{"compound": "ScB2N3", "space_group": "Cm, #8", "system": "+0.5% biaxial strain in the (001) plane", "method": "DFT (PBE)", "longest distance from Sc to its first shell of neighbours [Å]": 2.117, "strain normal to the (001) plane [%]": -0.233}
{"compound": "Al2PAs", "space_group": "P-4m2, #115", "method": "DFT (PBE)", "shear modulus (Hill average) [GPa]": 43.36, "Young's modulus (Hill average) [GPa]": 109.0, "elastic constant C11 [GPa]": 141.4, "elastic constant C12 [GPa]": 28.90, "elastic constant C13 [GPa]": 54.93}
{"compound": "wurtzite AlSb", "system": "-1% biaxial strain in the (10-10) plane", "experimental value": "unstrained AlSb (F-43m): volume 28.86 Å³/atom (diffraction)", "method": "PET-OMat-S (machine-learned potential)", "volume [Å³ per atom]": 29.8}
{"compound": "PbGe3O8", "space_group": "Cmmm, #65", "method": "MACE-MPA-0 (machine-learned potential)", "shear modulus (Hill average) [GPa]": 95.71, "Young's modulus (Hill average) [GPa]": 242.2}
{"compound": "2H-MoTe2", "system": "+2% uniaxial strain along [11-20]", "experimental value": "unstrained MoTe2 (2H, P63/mmc): band gap 1.0 eV (indirect, bulk)", "method": "rev-vdW-DF2", "computed band gap [eV]": 0.65}
{"compound": "B2 GaNi", "space_group": "Pm-3m, #221", "method": "DFT (PBEsol)", "density of states within about 0.2 eV of the Fermi level [states/eV per atom]": 0.429, "mean Fermi velocity [10⁵ m/s]": 6.987}
{"compound": "Sc3C2Cl", "space_group": "P-3m1", "method": "HSE06 hybrid DFT", "computed band gap [eV]": 1.28}
{"compound": "InGa2P2Sb", "space_group": "Imm2", "method": "DFT (PBEsol)", "formation energy [eV per atom]": -0.20}
{"compound": "AgAuRe2O8", "space_group": "I-4", "method": "HSE06@PBE", "computed smallest direct gap [eV]": 2.516}
{"compound": "R-phase FeBiO3", "system": "at 2.5 GPa", "method": "r2SCAN meta-GGA", "computed band gap [eV]": 1.90}
{"compound": "Ni2CoMn", "space_group": "Pmmm, #47", "system": "-2% uniaxial strain along [100]", "method": "MEAM (force field)", "volume [Å³ per atom]": 11.2}
{"compound": "CsCl-type NiBe", "system": "-1.6% biaxial strain in the (001) plane", "method": "LAK", "volume [Å³ per atom]": 8.8}
{"compound": "RuO4", "space_group": "C2/c", "method": "rev-vdW-DF2", "electron effective mass [electron masses]": 2.45}
{"compound": "NbZnNa2O4", "space_group": "P-6m2, #187", "method": "DFT (PBE)", "density of states within about 0.2 eV of the Fermi level [states/eV per atom]": 0.127}
{"compound": "BaPbZr2O6", "space_group": "Pmm2", "method": "DFT (PBEsol)", "lowest optical phonon at the zone centre (negative if imaginary) [cm⁻¹]": 43.35}
{"compound": "MnP-type NiSi", "system": "at 1.5 GPa", "method": "DFT (PBEsol)", "density of states within about 0.2 eV of the Fermi level [states/eV per atom]": 0.253}